Computed values

- Ni21SnB20 [Pm-3m]: r²SCAN bulk modulus K 210 GPa
- GeV7 [Pm-3]: r²SCAN bulk modulus K 194 GPa
- AgBiTi6 [Amm2]: r²SCAN bulk modulus K 106 GPa
- Cu2SnZr [P63/mmc]: r²SCAN bulk modulus K 128 GPa
- Ag5OF5 [C2/m]: r²SCAN bulk modulus K 66 GPa
- CoNb4C2S4 [P2/m]: r²SCAN bulk modulus K 132 GPa
- SSb3Y4 [Cmmm]: r2SCAN+rVV10 bulk modulus K 71 GPa
- BaGaMg4 [Pmma]: r²SCAN bulk modulus K 30 GPa
- Ge5SbY8 [I-4]: r²SCAN bulk modulus K 70 GPa
- FeMnNi4 [C2/m]: r²SCAN bulk modulus K 183 GPa
- Au6TiY [Pmm2]: r²SCAN bulk modulus K 132 GPa
- Ag2Ca2Sn [C2/c]: r²SCAN bulk modulus K 51 GPa
- RuV3 [Cmcm]: r²SCAN bulk modulus K 240 GPa
- Ga3La2Rh4Zn [P-4m2]: r²SCAN bulk modulus K 124 GPa
- O12Te3W [P2]: r²SCAN bulk modulus K 83 GPa
- F5MnV [C2/c]: r2SCAN+U bulk modulus K 87 GPa
- AgF4Rh [P21/c]: r²SCAN bulk modulus K 65 GPa
- zeta-divanadium pentoxide: r²SCAN bulk modulus K 64 GPa [measured: V2O5 (Pmmn): bulk modulus = 50 GPa]
- Ca2N3W [P-1]: r²SCAN bulk modulus K 92 GPa
- Ge2S2Te [Cc]: r2SCAN+rVV10 bulk modulus K 7 GPa
- FLu3O12Se4 [P63]: r²SCAN bulk modulus K 52 GPa
- RhSSb [P213]: r²SCAN bulk modulus K 131 GPa
- HfPdSc2 [P4/mmm]: r²SCAN bulk modulus K 93 GPa
- PdRhV [I4mm]: r²SCAN bulk modulus K 200 GPa
- AsCa2NSr [P4/mmm]: r²SCAN bulk modulus K 61 GPa
- Ca3Ga3Ni2 [Cmcm]: r²SCAN bulk modulus K 57 GPa
- VMoZn4 [F-43m]: r²SCAN bulk modulus K 129 GPa
- BPt6Sc2 [R-3m]: r²SCAN bulk modulus K 213 GPa
- MnPS [P21/c]: r²SCAN bulk modulus K 111 GPa
- AlCoGe [P4/nmm]: r²SCAN bulk modulus K 133 GPa
- MoTe2 [C2/m]: r2SCAN+rVV10 bulk modulus K 38 GPa [measured: MoTe2 (P63/mmc): bulk modulus = 39.4 GPa (by x-ray diffraction under pressure, on a powder)]
- Sr4Zn3Si5 [P-6m2]: r²SCAN bulk modulus K 54 GPa